DFT results

* CaAl2Si2-type Cd$_2$BaAs$_2$: DFT-PBEsol B$_0$ 51 GPa
* trigonal Pb$_3$Si$_3$C$_4$Ge$_2$ (P3m1), ε = -3% along [1$\bar{1}$00], all other strain components zero: rev-vdW-DF2 near-Fermi-level density of states (DOS, window half-width ≈ 0.4 eV) 0.192 states/eV per atom, strain energy 8.343 meV atom⁻¹, uniaxial stress (+ tensile, − compressive) -5.153 GPa
* TiZrTaS$_6$, nanosheet: PW91 work function 5.45 eV
* InGaAsSb (R3m): r²SCAN+rVV10 mean atomic volume 28.3 Å³/atom
* monoclinic YScSi$_2$O$_7$ (C2): DFT (LDA) directional harmonic mean hole mass ⟨1/m$_h$*⟩⁻¹ 2.304 mₑ
* monoclinic ordered Sn$_{0.25}$Si$_{0.75}$O$_2$ (C2), under biaxial strain of +3% in the (001) plane: DFT-PBEsol calculated bandgap energy 3.50 eV
* tetragonal AlCuTi$_2$ (P4/mmm): DFT-PBEsol mean atomic volume 14.6 Å³/atom
* Cd2SSe (R3m), +5.4% shear strain between [11-20] and [0001]: DFT-PBE directional harmonic mean hole mass ⟨1/m$_h$*⟩⁻¹ 0.239 mₑ, strain energy 3.514 meV atom⁻¹, stress in shear 0.746 GPa
* rhombohedral Cu$_2$Co$_8$TaTi (R3m), uniaxial [0001] strain of -3%: DFT-PBE near-Fermi-level density of states (DOS, window half-width ≈ 0.4 eV) 1.224 states/eV per atom, spin polarization P close to the Fermi level -46.86 %, largest local spin magnetic moment μ$_{spin}$ 1.060 Bohr magnetons
* RbAg4In6 (P-6m2), at 2 GPa: DFT-r2SCAN near-Fermi-level density of states (DOS, window half-width ≈ 0.4 eV) 0.297 states/eV per atom
* SnSeTe (P3m1): PET-MAD-S 1.6 (machine-learned potential) (remark: doubtful: it includes the strain energy of another functional's geometry) formation energy per atom -0.19 eV per atom
* CrRuCuGa (P4mm), at 12 GPa: DFT-PBE near-Fermi-level density of states (DOS, window half-width ≈ 0.4 eV) 0.722 states/eV per atom, largest local spin magnetic moment μ$_{spin}$ 2.886 Bohr magnetons
* Cu2CoAl (P3m1): DFT-PBEsol near-Fermi-level density of states (DOS, window half-width ≈ 0.2 eV) 0.724 states/eV per atom, average Fermi velocity 3.250 10⁵ m/s, spin polarization P close to the Fermi level -39.11 %, direction-averaged Drude plasma frequency 5.211 eV, unscreened plasma energy in the basal plane 5.071 eV, Drude ħω_p (c-axis component) 5.480 eV
* WO3 (Pm-3m), +2.4% uniaxial strain along [111]: DFT-r2SCAN frequency of the lowest Γ-point optical mode (negative values denote imaginary frequencies) -290.0 cm⁻¹
* SnHfSi2Se8 (Pmmm): SevenNet-0 (machine-learned potential) (remark: doubtful: it relaxed to a cell whose proportions differ from the given one's by over 8%) mean atomic volume 27.1 Å³/atom
* cubic BiLi$_3$ (Fm$\bar{3}$m), under biaxial strain of +2.4% in the (001) plane: DFT-PBE (remark: without LO-TO splitting) highest-frequency Γ mode without LO–TO splitting 325 cm⁻¹
* rhombohedral ordered In$_{0.8}$Ga$_{0.2}$P$_{0.6}$Sb$_{0.4}$ (R3m), under biaxial strain of -3% in the (11$\bar{2}$0) plane: WC mean atomic volume 27.4 Å³/atom
* A15 Mo$_3$Si, under biaxial strain of -2% in the (110) plane: DFT-PBEsol strain energy 18.13 meV atom⁻¹, average in-plane stress (tensile positive) -10.22 GPa
* rock-salt KCl (Fm-3m): DFT-PBE B$_0$ 16 GPa [lab value: bulk modulus 17 GPa (single crystal, from elastic constants)]
* monoclinic RhRu$_3$Mo$_2$W$_2$ (Pm), ε = -3.6% along [100], all other strain components zero: PET-OMat-S (machine-learned potential) strain energy 25.48 meV atom⁻¹, uniaxial stress (+ tensile, − compressive) -15.98 GPa
* orthorhombic GeS (Cmcm): HSE06@PBE calculated bandgap energy 0.86 eV [lab value: GeS (Pnma): band gap 1.6 eV]
* orthorhombic Ni$_8$CoFe$_2$Mn (Pmm2): PET-OMat-S (machine-learned potential) formation energy per atom -0.09 eV per atom
* orthorhombic ordered Zr$_{0.5}$Ti$_{0.5}$O$_2$ (Pmn2$_1$), under biaxial strain of -1% in the (001) plane: DFT-PBE (remark: doubtful) m$_e$* 1.57 mₑ
* TiCrC2 (R-3m), -0.8% biaxial strain in the (0001) plane: DFT-PBE calculated bandgap energy 0.00 eV
* In5N2P2As (I-4m2), +2% biaxial strain in the (001) plane, other dimensions held: PET-OMAD-S (machine-learned potential) strain energy 9.285 meV atom⁻¹, average in-plane stress (tensile positive) 3.301 GPa
* tetragonal Cd$_4$PbS$_4$Se (I$\bar{4}$m2), under biaxial strain of +3% in the (100) plane: SevenNet-l3i5+D3(BJ) (machine-learned potential) mean atomic volume 28.6 Å³/atom
* tetragonal TiPbO$_2$Te (I4mm): HSE03 calculated bandgap energy 0.00 eV
* TiPdNi2Si4 (Pm): PET-OMat-S (machine-learned potential) formation energy per atom -0.39 eV per atom
* trigonal PtTe$_2$ (P$\bar{3}$m1), under biaxial strain of +2% in the (10$\bar{1}$0) plane: rev-vdW-DF2 mean atomic volume 26.7 Å³/atom [lab value: unstrained PtTe2 (P-3m1): volume 24.43 Å³/atom (diffraction)]
* rhombohedral Al$_2$HgPd$_4$Li (R$\bar{3}$m): DFT-PBE (remark: doubtful: it includes the strain energy of another functional's geometry) formation energy per atom -0.61 eV per atom
* monoclinic PdFe (C2/m): PET-OMat-S (machine-learned potential) formation energy per atom -0.05 eV per atom
* orthorhombic ordered Ge$_{0.375}$Si$_{0.625}$ (Cmm2): DFT-PBEsol mean atomic volume 21.1 Å³/atom